First-principles data

Calculations on the GaAl2Sb3(11-20) surface (P3m1) (6.5 Å thick film) with HSE06 hybrid DFT yield a calculated smallest direct gap of 0.782 eV.
Calculations on a sheet of MoCrO5S (Pm) (1 layer) with r²SCAN+rVV10 (remark: doubtful) yield a calculated smallest direct gap of 1.584 eV.
Calculations on the (11-20) surface of AlBN2 (R3m) (14.2 Å film) with HSE06 hybrid DFT (remark: doubtful: the cells may differ in a second way, such as a distortion that only some of them made, so their differences needn't come from the stated change) yield a calculated smallest direct gap of 3.546 eV.
With PBE0@PBE, we obtain for TaIrS4 (Pmn21) (remark: doubtful: the step to a band edge, which was taken from another method's bands, may not hold here) a calculated smallest direct gap of 1.763 eV.
As measured, bulk MgTe (β, wurtzite, P63mc) has a band gap of 3.49 eV (direct). With DFT (PBEsol), we obtain for the wurtzite MgTe(10-10) surface (8.0 Å thick film) a calculated smallest direct gap of 2.427 eV.
With revPBE+D3(BJ), we obtain for the K3P(0001) surface (P63/mmc) (15.2 Å thick film) a calculated smallest direct gap of 0.429 eV.
With GLLB-SC, we obtain for a two-dimensional structure of 1T-HfS2 (thickness of 2 layers) a calculated smallest direct gap of 3.103 eV.
Calculations on the AgLiCl2(10-10) surface (R-3m) (6.5 Å thick film) with HSE06@PBE yield a calculated smallest direct gap of 2.729 eV.
As measured, bulk PbO (P4/nmm) has a smallest direct gap of 2.84 eV (300 K, optical absorption). Calculations on a two-dimensional structure of alpha-PbO (P4/nmm) (thickness of 2 layers) with HSE06@PBE yield a calculated smallest direct gap of 3.205 eV.
Experiment gives bulk HfO2 (phase not stated) a smallest direct gap of 5.9 eV. Calculations on the (100) surface of HfO2 (Pca21) (7.8 Å film) with HSEsol (remark: doubtful: the cells may differ in a second way, such as a distortion that only some of them made, so their differences needn't come from the stated change) yield a calculated smallest direct gap of 5.560 eV.
Calculations on a two-dimensional structure of Sc2Ge2S5 (P-3m1) (thickness of 2 layers) with HSE06 hybrid DFT yield a calculated smallest direct gap of 1.425 eV.
In experiments on bulk ZnGeN2 (Pna21), the band gap is 3.4 eV (photoluminescence). With HSE06@PBE, we obtain for the beta-NaFeO2-type ZnGeN2(100) surface (5.5 Å thick film) a calculated smallest direct gap of 2.771 eV.